- titanium(III) chloride (TiCl3) in C2/m: r2SCAN+rVV10 average volume per atom 23.2 Å³/atom; vs experiment: volume = 23.39 Å³/atom (diffraction)
- LaCuOTe in P4/nmm: r2SCAN+rVV10 E_f -2.11 eV per atom
- Ba3Ni3O8 in P-3m1: r2SCAN+U volumetric mass density 5.80 g/cm^3, E_hull (compound itself excluded from the hull) 173 meV atom⁻¹, DOS at the Fermi level 0.50 per eV per atom
- GdPd in Pm-3m: r2SCAN meta-GGA volumetric mass density 9.98 g/cm^3, E_hull (compound itself excluded from the hull) 49 meV atom⁻¹, cohesive energy of the solid 4.86 eV per atom, DOS at the Fermi level 0.63 per eV per atom